TaVFe$_4$ [F-43m, cubic]; WC (remark: doubtful: the result may owe much to the strain of another method's geometry); largest single-site spin moment (m$_{max}$): 1.586 Bohr magnetons
Mg2Ga2AlVS6Se2 [Cm]; HSE06; largest single-site spin moment (m$_{max}$): 1.889 Bohr magnetons; optical transition energy (median): 7.729 eV
Na$_2$CrMoO$_4$ [P2/m, monoclinic], substitutional W impurity at the Mo site, 1 out of 4; r2SCAN+rVV10 (remark: doubtful); largest single-site spin moment (m$_{max}$): 2.571 Bohr magnetons
cesium plutonyl chloride (Cs$_2$PuO$_2$Cl$_4$) [C2/m, monoclinic]; r2SCAN; largest single-site spin moment (m$_{max}$): 2.365 Bohr magnetons
Sr2MnAsO6 [I4/m]; N12 (remark: doubtful: the moment doesn't fit the electron count, so bands are partly filled on this k-mesh); largest single-site spin moment (m$_{max}$): 3.359 Bohr magnetons
Sr$_4$MoAlO$_8$ [Cmmm, orthorhombic], neutral O monovacancy (next to 1 Al), 28-atom host supercell; BEEF-vdW (remark: doubtful: differences from other cells or methods may come from unequal k-meshes, smearings or other settings); largest single-site spin moment (m$_{max}$): 1.503 Bohr magnetons
alpha-silver gallium oxide, substitutional Cr impurity at the Ga site, 14.3% Cr doping; HSE06 (remark: doubtful: two programs disagree under PBEsol); largest single-site spin moment (m$_{max}$): 2.896 Bohr magnetons
plutonium oxyfluoride (PuOF) [P4/nmm, tetragonal]; BEEF-vdW; largest single-site spin moment (m$_{max}$): 4.995 Bohr magnetons
strontium stannate (SrSnO$_3$) [R-3c, rhombohedral], substitutional Ag impurity at the Sr site, 25% Ag doping; PBEsol (remark: doubtful: the cells may differ in a second way, such as a distortion that only some of them made, so their differences needn't come from the stated change); largest single-site spin moment (m$_{max}$): 0.349 Bohr magnetons
rubidium manganese trichloride (RbMnCl$_3$) [P4/mbm, tetragonal]; LDA (remark: not the ground state); largest single-site spin moment (m$_{max}$): 4.436 Bohr magnetons [experiment: RbMnCl3 (phase not stated): ordered moment = 4.2 μB (for Mn, 4.2 K, from (102) magnetic line, neutron diffraction)]
CaFeGe2O6 [C2/c]; HSE06; largest single-site spin moment (m$_{max}$): 3.690 Bohr magnetons [experiment: ordered moment = 4.4 μB (for Fe, 4 K, neutron powder diffraction)]
K$_3$NiO$_2$ [P4$_1$2$_1$2, tetragonal]; r2SCAN+rVV10; largest single-site spin moment (m$_{max}$): 0.845 Bohr magnetons
Os2AlInO8 [P-1]; HSE06 (remark: doubtful); largest single-site spin moment (m$_{max}$): 2.065 Bohr magnetons
melilite-type K$_2$CoV$_2$O$_7$; PBEsol+U; largest single-site spin moment (m$_{max}$): 2.731 Bohr magnetons
Tl$_2$ReBr$_6$ [C2/m, monoclinic], 2D form, 2-layer slab; LDA (remark: not the ground state); largest single-site spin moment (m$_{max}$): 2.301 Bohr magnetons
RbGeVCl$_6$ [P312, trigonal]; LDA; largest single-site spin moment (m$_{max}$): 2.009 Bohr magnetons